Calculated properties

| compound | space group | lab value | functional | remark | result |
|---|---|---|---|---|---|
| Be1 Hg2 Te3 | P3m1 | - | MACE-MPA-0 (machine-learned potential) | - | formation energy per atom -0.1 eV per atom |
| L12 Fe3Pt | - | volume 12.97 Å³/atom (diffraction) | revPBE | - | mean atomic volume 13 Å³ per atom |
| trigonal tellurium | - | shear modulus 16 GPa (trigonal), Young's modulus 41 GPa, C11 32.8 GPa (trigonal, adiabatic), C12 9 GPa (single crystal, 293 K, ultrasonic), C13 25.7 GPa (trigonal, single crystal, 298 K), C33 71.7 GPa (trigonal, single crystal, 298 K) | DFT (LDA) | doubtful | Voigt–Reuss–Hill shear modulus 26.12 GPa; Hill Young's modulus E_H 64.77 GPa; single-crystal elastic constant C11 61.33 GPa; single-crystal elastic constant C12 15.28 GPa; single-crystal elastic constant C13 37.90 GPa; single-crystal elastic constant C33 96.93 GPa |
| N2 Sn1 Ti1 | R-3m | - | DFT-PBE | doubtful: it includes the strain energy of another functional's geometry | formation energy per atom -0.4 eV per atom |